the calcium manganese telluride CaMn2Te3 (P-3m1) was studied in DFT (PBE) (remark: not the ground state), where its average DOS within approximately ±0.2 eV of the Fermi level equals 0.324 states/eV per atom, its electron spin polarization in an energy window around EF equals 10.24 % and its largest on-site spin moment equals 4.165 μB.

the lead germanide PbGe7 (P3m1) (uniaxial strain ε = -2% along [0001]) was studied in DFT (PBE), where its average DOS within approximately ±0.2 eV of the Fermi level equals 0.124 states/eV per atom, its energy difference ΔE with respect to the unstrained lattice equals 3.657 meV/atom and its longitudinal stress in uniaxial tension (+) or compression (−) equals -2.046 GPa.

CuAu-I ordered GaInAs2 (P-4m2) (+1.6% isotropic strain within the (001) plane) was studied in CHGNet 0.3.0 (machine-learned potential) (remark: without LO-TO splitting), where its ω_max(Γ) equals 161 1/cm.

Within DFT (PBE), LuScO3 (lutetium scandium oxide) (I4/mcm) (lattice fixed to that of BiScO3) is found to have a lowest zone-centre optic mode frequency (negative when imaginary) of -260.0 1/cm.

Within PET-OMat-S (machine-learned potential), the hafnium niobium nitride Hf3Nb5N8 (Pmm2) is found to have a VRH shear modulus G of 156.8 GPa, an E_VRH of 399.6 GPa, a Poisson's ratio νH in the Hill approximation of 0.275, a polycrystalline P-wave velocity of 6.992 km s⁻¹, an aggregate shear-wave velocity VS of 3.898 km s⁻¹ and an elastic-constant Debye temperature TD of 577.8 K.

Within PET-OMAD-S (machine-learned potential), Te4Se5 (P1) (ordered, space group P1, 44% unlike pairs) is found to have a volume per atom of 27.6 A^3/atom.

Within DFT (PBEsol), the zirconium niobium nitride Zr2NbN3 (P-3m1) (+1% isotropic strain within the (0001) plane) is found to have an a of 3.215 angstrom, a cell length c of 7.681 angstrom, a crystallographic density Dx of 7.665 g/cm^3, a nearest-neighbor distance averaged over all atoms of 2.246 angstrom, a smallest first-neighbour distance of niobium of 2.226 angstrom and a first-shell Nb bond distance (max.) of 2.226 angstrom.

Within DFT (PBE), the cobalt vanadium silicide Co4V4Si7 (I4/mmm) is found to have a volume per atom of 12.1 A^3/atom.

Within DFT (PBE), PbSn intermetallic (Pm-3m) is found to have a volume per atom of 30.1 A^3/atom.

A nanosheet of VTe2 (vanadium(IV) telluride) (lattice fixed to that of MoTe2) was studied in revPBE, where its net magnetization equals 0.32 μB per atom.

PtNiGeSi (P4mm) was studied in DFT (PBEsol) (remark: doubtful), where its average DOS within approximately ±0.2 eV of the Fermi level equals 0.233 states/eV per atom.

Within MACE-MPA-0 (machine-learned potential), HgMg3SeSTe2 (P3m1) is found to have a VRH shear modulus G of 14.07 GPa, an E_VRH of 37.67 GPa, an elastic stiffness constant C11 of 61.33 GPa, an elastic stiffness constant C12 of 33.47 GPa, an elastic stiffness constant C13 of 25.92 GPa and an elastic stiffness constant C33 of 57.81 GPa.

Within DFT (LDA), ZrSnS4 (P3m1) (+4.5% shear strain between [1-100] and [0001]) is found to have a computed direct gap Eg,dir of 1.375 eV.

NbTaSeSTe2 (P3m1) (P = 2 GPa) was studied in rev-vdW-DF2, where its average DOS within approximately ±0.4 eV of the Fermi level equals 0.778 states/eV per atom.

Within PET-OMat-S (machine-learned potential), WP (tungsten monophosphide) (P-6m2) is found to have an elastic stiffness constant C44 of 170.5 GPa, a Poisson's ratio νH in the Hill approximation of 0.241, a polycrystalline P-wave velocity of 5.907 km s⁻¹, an aggregate shear-wave velocity VS of 3.451 km s⁻¹ and an elastic-constant Debye temperature TD of 466.2 K. Experimentally, WP (Pnma) has a Debye temperature of 472 K (single crystal, calorimetric, low-temperature specific heat).

LaY2ScO6 (R3) was studied in hybrid DFT (HSE06), where its computed direct gap Eg,dir equals 6.024 eV.

the tin germanide SnGe (P6_3mc) was studied in DFT (LDA), where its elastic stiffness constant C44 equals 29.10 GPa, its Poisson's ratio νH in the Hill approximation equals 0.235, its theoretical Vickers hardness (Hv, empirical model) equals 5.415 GPa, its polycrystalline P-wave velocity equals 4.215 km s⁻¹, its aggregate shear-wave velocity VS equals 2.479 km s⁻¹ and its elastic-constant Debye temperature TD equals 271.9 K.

In2CuGeO6 (P-6m2) (-2.4% isotropic strain within the (0001) plane) was studied in DFT (PBEsol), where its average DOS within approximately ±0.2 eV of the Fermi level equals 0.173 states/eV per atom, its electron spin polarization in an energy window around EF equals -21.12 %, its largest on-site spin moment equals 0.597 μB, its energy difference ΔE with respect to the unstrained lattice equals 10.19 meV/atom and its mean in-plane stress (negative in compression) equals -5.833 GPa.

rock-salt VN (Fm-3m) was studied in LDA+SOC, where its average DOS within approximately ±0.2 eV of the Fermi level equals 0.797 states/eV per atom and its Fermi-surface average of vF equals 4.518 10⁵ m/s.

Ga2InAs2Sb (Imm2) (+2% isotropic strain within the (001) plane) was studied in PET-OMat-S (machine-learned potential), where its energy difference ΔE with respect to the unstrained lattice equals 5.063 meV/atom and its mean in-plane stress (negative in compression) equals 1.455 GPa.

A nanosheet of NbSe2 (niobium(IV) selenide) (in-plane strain: +1.5%, biaxial) was studied in GFN1-xTB (tight binding) (remark: without LO-TO splitting), where its ω_max(Γ) equals 251 1/cm.

TiSiC2 (R3m) was studied in DFT (PBE), where its computed band gap Eg equals 1.27 eV.

the niobium tungsten molybdenum carbide NbW4MoC6 (P-6m2) (-3% isotropic strain within the (0001) plane) was studied in PET-MAD-S 1.6 (machine-learned potential), where its energy difference ΔE with respect to the unstrained lattice equals 40.06 meV/atom and its mean in-plane stress (negative in compression) equals -20.62 GPa.

Within DFT (PBEsol), the cadmium zinc sulfide CdZnS2 (P3m1) is found to have a crystallographic density Dx of 4.591 g/cm^3, a nearest-neighbor distance averaged over all atoms of 2.393 angstrom, an a of 3.933 angstrom, a cell length c of 19.59 angstrom and a mean S-site bond distance (CN = 4) of 2.425 angstrom.

Within DFT (PBEsol), the indium gallium aluminum phosphide InGa2AlP4 (Pm) is found to have a volume per atom of 21.7 A^3/atom.

Within DFT (PBEsol), ZrGeO4 (zirconium orthogermanate) (P2_1/c) (remark: without LO-TO splitting) is found to have an ω_max(Γ) of 774 1/cm. In experiments on ZrGeO4 (I41/a), the highest zone-centre phonon is 802 cm⁻¹ (powder, Raman spectroscopy).

Within DFT (PBE), the sodium manganese arsenide NaMnAs (P4/nmm) (remark: not the ground state) is found to have a crystallographic density Dx of 4.577 g/cm^3, a nearest-neighbor distance averaged over all atoms of 2.613 angstrom, an a of 3.869 angstrom, a cell length c of 7.408 angstrom and a mean As-site bond distance (CN = 4) of 2.439 angstrom. When NaMnAs (P4/nmm) is measured, the density is 4.09 g/cm³ (Cu2Sb type, measured density) and a = 4.206, c = 7.077 Å (neutron powder diffraction).

Within GW (G0W0@PBE), zinc-blende SiGe (-0.75% isotropic strain within the (001) plane) is found to have a computed band gap Eg of 0.94 eV. As measured, Si0.5Ge0.5 (alloy, amorphous) has an optical gap of 1.45 eV (film, hydrogenated a-Si,Ge:H, about 50 at.% Ge, glow discharge, Tauc plot).

B3 aluminium arsenide was studied in DFT (PBE), where its volume per atom equals 23.6 A^3/atom. Measurements on AlAs (F-43m) find a volume of 22.67 Å³/atom (diffraction).

the lead tin titanium oxide Pb2SnTiO6 (P4/mmm) (P = 6 GPa) was studied in DFT (PBEsol), where its dilatation ΔV/V equals -3.134 %.

NbWTi2O8 (Pm) was studied in DFT (PBE), where its average DOS within approximately ±0.4 eV of the Fermi level equals 0.429 states/eV per atom.

RuNiAl2 (P4/mmm) was studied in PET-OMat-S (machine-learned potential), where its volume per atom equals 12.9 A^3/atom.